Calculated properties

formula, symmetry, theory, remark, result, experiment
alpha-GeTe, R3m, HSE06, -, computed Eg^dir 1.09 eV, -
ScBO₂Se, Cmc2₁, HSE06, -, computed Eg^dir 2.83 eV, -
Cu2In2TeS3, C2, HSE06, -, computed Eg^dir 1.07 eV; computed Eg^SOC 1.01 eV, -
CdGaON, Pca21, HSE06, -, computed Eg^dir 1.69 eV, -
DyICl₂, Cmcm, optB88-vdW, 4f levels left out, computed Eg^dir 2.56 eV, -
Pb₂GeTeSe₂, P3m1, HSE06, -, computed Eg^dir 0.88 eV, -
Ba₄MnTiO₈, Cmmm, r²SCAN+U, -, computed Eg^dir 1.62 eV, -
Y₂OS₂, P2₁/c, r2SCAN, -, computed Eg^dir 3.06 eV, -
SrLaMgTaO₆, P2₁, HSE06, -, computed Eg^dir 5.98 eV; volumetric mass density 6.91 g/cm³; decomposition energy (negative if stable) -12 meV per atom, -
orthorhombic lithium indium selenide, -, r²SCANh, -, computed Eg^dir 2.74 eV; computed Eg^SOC 2.62 eV; volumetric mass density 4.42 g/cm³; decomposition energy (negative if stable) -76 meV per atom, "band gap 2.86 eV (orthorhombic, direct), density 4.47 g/cm³ (orthorhombic)"
BiScTe₃, P2/m, HSE06, -, computed Eg^dir 1.34 eV, -
MgCd2Te3, Imm2, HSE06, -, computed Eg^dir 2.06 eV; volumetric mass density 5.02 g/cm³; decomposition energy (negative if stable) 3 meV per atom, -
beta-tin(II) sulfide, -, HSE06, -, computed Eg^dir 1.05 eV, "SnS (orthorhombic puckered-layer (Pmcn), Pnma): smallest direct gap 1.28 eV (300 K, polarized reflection/transmission)"
AlSiCN, P3m1, HSE06, -, computed Eg^dir 5.39 eV, -
Tl₂TiO₃, Pnma, HSE06, -, computed Eg^dir 3.02 eV, -
Al₂GeTe, I4̄2d, HSE06, -, computed Eg^dir 1.64 eV; computed Eg^SOC 1.48 eV; volumetric mass density 3.94 g/cm³; decomposition energy (negative if stable) -1 meV per atom, -